According to vdW-DF, TaV2W (space group Fm-3m, No. 225) (remark: without LO-TO splitting) has a top optical phonon of 258 cm-1.

According to DFT (PBEsol), rock salt NSc (space group Fm-3m, No. 225) (+1.6% (001) biaxial strain) (remark: without LO-TO splitting) has a top optical phonon of 335 cm-1. Experiment gives NSc (Fm-3m) a highest zone-centre phonon of 340.7 cm⁻¹ (film, spectroscopic ellipsometry).

At the GFN1-xTB (tight binding) level, B20 CoSi (space group P2_13, No. 198) (remark: without LO-TO splitting) shows a top optical phonon of 411 cm-1. When CoSi (P213) is measured, the highest zone-centre phonon is 420 cm⁻¹ (single crystal, infrared reflectivity).

According to rigid-ion Morse (force field), α-Al2O3 (space group R-3c, No. 167) (at a pressure of 15 GPa) (remark: without LO-TO splitting) has a top optical phonon of 981 cm-1. As measured, Al2O3 (corundum, R-3c) at ambient pressure has a highest zone-centre phonon of 751 cm⁻¹ (ceramic, Raman backscattering).